With EAM (force field), we obtain for tetragonal CoAg2 in I4/mmm a K0 of 131 GPa.

Calculations on rhombohedral ZnGa2Se4 in R3m with rev-vdW-DF2 yield a V/N of 23.7 Å3/atom.

With GGA-PBEsol, we obtain for VSn2PtSe8 in P3m1 (remark: doubtful: it includes the strain energy of another functional's geometry) a formation energy from the elements of -0.37 eV/atom.

Calculations on MgBi4O8 in P-1 with r2SCAN+D3(BJ) yield a hole effective mass (harmonic mean over directions) of 1.171 m_e.

With r²SCAN, we obtain for triclinic Cr3NiP4 in P-1 (remark: not the ground state) a density of electronic states g(E) within roughly 0.4 eV on either side of the Fermi level of 0.454 states/eV per atom, a DOS spin polarization near EF of -9.87 % and a maximum atom-resolved spin moment of 2.154 μ_B.

With PET-OMat-S (machine-learned potential), we obtain for rhombohedral Ti3Co4Cu in R-3m a formation energy from the elements of -0.34 eV/atom.

With GGA-PBEsol, we obtain for orthorhombic Ti6W5Al in Immm (uniaxial strain ε = +1.5% along [100]) a density of electronic states g(E) within roughly 0.4 eV on either side of the Fermi level of 1.103 states/eV per atom, a strain energy per atom of 1.416 meV/atom and a uniaxial stress (tension positive) of 2.513 GPa.

With r²SCAN, we obtain for tetragonal V3Mo4 in I4/mmm (biaxially strained by -0.75% in the (110) plane) an εzz (z normal to the (110) plane) of 0.854 %.

Calculations on BiO2 in P42/mnm (started as rutile) with optB88-vdW yield a V/N of 16.4 Å3/atom. Measurements on BiO2 (P21/m) find a volume of 23.80 Å³/atom (298 K, diffraction).

With r²SCAN, we obtain for monoclinic Au3BiTe4 in C2/m a density of electronic states g(E) within roughly 0.2 eV on either side of the Fermi level of 0.310 states/eV per atom.

Calculations on monoclinic Ca2MnS3 in C2/m with GGA-PBEsol (remark: doubtful) yield a hole effective mass (harmonic mean over directions) of 0.978 m_e.

Calculations on tetragonal Ru5CoAl4 in P4/mmm with GGA-PBEsol yield a crystallographic density Dx of 8.630 g/cm³, an average nearest-neighbor distance of 2.545 Å, a lattice parameter a of 2.948 Å, a unit cell dimension c of 14.88 Å and an avg. NN distance at the Ru site (8 neighbors) of 2.562 Å.

With Stillinger-Weber (force field), we obtain for trigonal HgS in P3m1 a V/N of 25.1 Å3/atom. Experiment gives HgS (F-43m) a volume of 25.05 Å³/atom (diffraction).

With r2SCAN+rVV10, we obtain for trigonal Zr3SSe2Te3 in P3m1 a V/N of 27.8 Å3/atom.

With GGA-PBEsol, we obtain for RbCoO6Cl in P312 a net magnetic moment μ of 0.11 μB per atom.

Calculations on C16H12N8Se2 in P-1 with HSE06+D3 yield a computed VBM–CBM gap of 2.84 eV.

With GGA-PBEsol, we obtain for tetragonal Cs3Ag2I in P4/mmm (uniaxial strain ε = -3% along [100]) a strain energy per atom of 1.902 meV/atom and a uniaxial stress (tension positive) of -0.454 GPa.

Calculations on monoclinic BaTa2Se2S4 in Cm (2 GPa) with HSE06 yield a V/N of 26.7 Å3/atom.

Calculations on TiCrP in P-62m (+0.8% biaxial strain in the (0001) plane) with r²SCAN yield a density of electronic states g(E) within roughly 0.2 eV on either side of the Fermi level of 0.504 states/eV per atom, a strain energy per atom of 2.121 meV/atom and a mean in-plane normal stress in the tension-positive convention of 3.415 GPa.

Calculations on orthorhombic AuIn2 in Pnma (biaxially strained by -3% in the (001) plane) with PBEsol+D3(BJ) yield a density of electronic states g(E) within roughly 0.4 eV on either side of the Fermi level of 0.366 states/eV per atom.

Calculations on hexagonal close-packed Ru with PET-OMat-S (machine-learned potential) yield a V/N of 13.8 Å3/atom. In the lab, it shows a volume of 13.57 Å³/atom (diffraction).

Calculations on hexagonal Pt2Te in P6_3/mmc with LDA (remark: doubtful: it includes the strain energy of another functional's geometry) yield a formation energy from the elements of -0.15 eV/atom.

With HSE06, we obtain for tetragonal HfPdAu in I4mm a K0 of 172 GPa.

With GGA-PBEsol, we obtain for orthorhombic BAlN2 in Pca2_1 (under biaxial strain of +3% in the (001) plane, other dimensions fixed) a computed direct gap Eg,dir of 3.936 eV.

Calculations on monoclinic Ce2Ru2Al2C in C2/m (uniaxial strain ε = -1.5% along [100]) with GGA-PBEsol yield a longest Al bond length in the first coordination shell of 2.722 Å and a mean transverse strain ε_trans of 0.458 %.

Calculations on tetragonal IrNiCu3Al5 in P4mm with BEEF-vdW yield a formation energy from the elements of -0.43 eV/atom.

With LDA (VWN), we obtain for CuPtAgAl in F-43m a density of electronic states g(E) within roughly 0.2 eV on either side of the Fermi level of 0.325 states/eV per atom and an avg. Fermi velocity vF of 10.55 10⁵ m/s.

With GGA-PBEsol, we obtain for tetragonal ordered FeSn0.5Si0.5 in P4/mmm (using the Fe2GaSi cell parameters) a density of electronic states g(E) within roughly 0.2 eV on either side of the Fermi level of 0.371 states/eV per atom, an avg. Fermi velocity vF of 2.975 10⁵ m/s, a Voigt–Reuss–Hill shear modulus of 142.5 GPa, an aggregate Young's modulus Y (VRH) of 378.4 GPa, an elastic constant C11 of 562.4 GPa and an elastic constant C12 of 225.2 GPa.

With BEEF-vdW, we obtain for LaPtAs in I41md a K0 of 99 GPa.

Calculations on tetragonal HfPt2 in I4/mmm with HSE06 yield a V/N of 17.2 Å3/atom.

Calculations on Ti3RuZn2 in I4/mmm (I4/mmm order with 56% unlike pairs) with r²SCAN yield a computed VBM–CBM gap of 0.00 eV.

With HSE06, we obtain for Rb2SrZn2S4 in C2/m (on the lattice of Rb2CaZn2S4) a computed direct gap Eg,dir of 3.547 eV.